Calculated properties

Zn substituting for Ga in YPt6Ga (P4/mmm) (1 in 4) was studied in r2SCAN+SOC, where its density of states N(E) averaged over approximately EF ± 0.4 eV equals 0.609 states/eV per atom. Within AM05, NiAgAl3 (R3m) is found to have a density of states N(E) averaged over approximately EF ± 0.4 eV of 0.503 states/eV per atom. An aluminum dopant on a nickel site (Al_Ni) in NiAgCu2 (P4/mmm) (1 in 8) was studied in r2SCAN meta-GGA, where its density of states N(E) averaged over approximately EF ± 0.4 eV equals 0.503 states/eV per atom. Within MVS, ThSi2-type yttrium disilicide (I41/amd) is found to have a density of states N(E) averaged over approximately EF ± 0.4 eV of 0.412 states/eV per atom. Within vdW-DF2, NiCu8Al3 (C2) is found to have a density of states N(E) averaged over approximately EF ± 0.4 eV of 0.338 states/eV per atom. P substituting for S (next to 3 Re) in Re3SnS4Te4 (R3m) (1 in 16) was studied in vdW-DF2, where its density of states N(E) averaged over approximately EF ± 0.4 eV equals 0.440 states/eV per atom. Within vdW-DF-cx, a barium dopant on a zirconium site (Ba_Zr) in CdI2-type zirconium(IV) telluride (1 in 9) is found to have a density of states N(E) averaged over approximately EF ± 0.4 eV of 0.354 states/eV per atom. A gallium dopant on a boron site (Ga_B) in YPt6B2 (P-31m) (1 in 6) was studied in r2SCAN meta-GGA, where its density of states N(E) averaged over approximately EF ± 0.4 eV equals 0.296 states/eV per atom. Ti2Mo2AlC3 (P3m1) was studied in vdW-DF2, where its density of states N(E) averaged over approximately EF ± 0.4 eV equals 0.424 states/eV per atom. Within DFT (PBEsol), a neutral vacancy on the niobium sublattice (V_Nb) (site 3 of 3) in Nb7Rh (R-3m) (32-atom cell) is found to have a density of states N(E) averaged over approximately EF ± 0.4 eV of 0.937 states/eV per atom. The (11-20) face of scandium monotelluride (P63/mmc) (6.1 Å film) was studied in DFT (PBEsol), where its density of states N(E) averaged over approximately EF ± 0.4 eV equals 0.813 states/eV per atom. Heusler TiCo2Al (Fm-3m) was studied in rev-vdW-DF2, where its density of states N(E) averaged over approximately EF ± 0.4 eV equals 0.607 states/eV per atom, its spin polarisation near the Fermi level equals 36.32 % and its largest atomic spin magnetic moment equals 0.554 Bohr magnetons. Measurements on it find an ordered moment of 0.35 μB (for Co). Within DFT (PBEsol), a neutral vacancy on the carbon sublattice (v_C) (site 1 of 6) in Ta3NbV2C6 (P3m1) (48-atom cell) is found to have a density of states N(E) averaged over approximately EF ± 0.4 eV of 0.413 states/eV per atom. A neutral vacancy on the tin sublattice (V_Sn) in Sc5Sn3 (P63/mcm) (32-atom cell) was studied in r2SCAN meta-GGA, where its density of states N(E) averaged over approximately EF ± 0.4 eV equals 0.779 states/eV per atom. A neutral Fe vacancy (site 1 of 3) in Fe7Ni (I4/mmm) (32-atom cell) was studied in DFT (PBEsol), where its density of states N(E) averaged over approximately EF ± 0.4 eV equals 1.045 states/eV per atom, its spin polarisation near the Fermi level equals -11.41 %, its total spin magnetic moment of the cell equals 68.33 Bohr magnetons and its largest atomic spin magnetic moment equals 2.615 Bohr magnetons. Within vdW-DF3-opt2, a cadmium dopant on a palladium site (Cd_Pd) (site 1 of 3) in Pd2Au3Cu (C2/m) (1 in 12) is found to have a density of states N(E) averaged over approximately EF ± 0.4 eV of 0.398 states/eV per atom.